Simulation summary

## ordered In0.5Ga0.5AlO3 (space group #146), neutral aluminum antisite on the gallium site, supercell of 40 atoms
r2SCAN results
calculated maximum gap around the Fermi energy: 3.989 eV
calculated energy gap between occupied and unoccupied states: 3.989 eV

## Sn3S2Se4 (space group #156), neutral tin monovacancy (site 3 of 3), supercell of 36 atoms
HSE06 results
calculated maximum gap around the Fermi energy: 0.744 eV
calculated energy gap between occupied and unoccupied states: 0.744 eV

## Ga8Se5S3 (space group P1), Br substituting for S (site 2 of 3), 1 in 6
PBE+D3(BJ) results
remark: doubtful: the moment doesn't fit the electron count, so bands are partly filled on this k-mesh
calculated maximum gap around the Fermi energy: 0.476 eV
calculated energy gap between occupied and unoccupied states: 0.000 eV

## Ga6TeSe5 (space group #8)
HSE06@PBE results
calculated maximum gap around the Fermi energy: 1.317 eV
calculated energy gap between occupied and unoccupied states: 1.317 eV

## LiSi2N3 (space group #36), gallium-for-silicon substitution, on 1 of 12 sublattice sites
PBE results
calculated maximum gap around the Fermi energy: 4.792 eV
calculated energy gap between occupied and unoccupied states: 0.000 eV
observed: undoped LiSi2N3 (Cmc21): optical gap = 6.4 eV (the energy of exciton creation, at an unstated temperature, by diffuse reflectance)

## scandium aluminate (space group #161), lead-for-aluminum substitution, x_Pb = 12.5%
r2SCAN results
calculated maximum gap around the Fermi energy: 2.146 eV
calculated energy gap between occupied and unoccupied states: 0.488 eV

## ordered Hf0.5Zr0.5O2 (space group #65)
PBE results
calculated maximum gap around the Fermi energy: 3.646 eV
calculated energy gap between occupied and unoccupied states: 3.646 eV

## zirconium nitride chloride (space group #166), neutral chlorine monovacancy, supercell of 24 atoms
SCAN results
calculated maximum gap around the Fermi energy: 2.168 eV
calculated energy gap between occupied and unoccupied states: 0.000 eV
observed: undoped ZrNCl (R-3m): band gap = 2.5 eV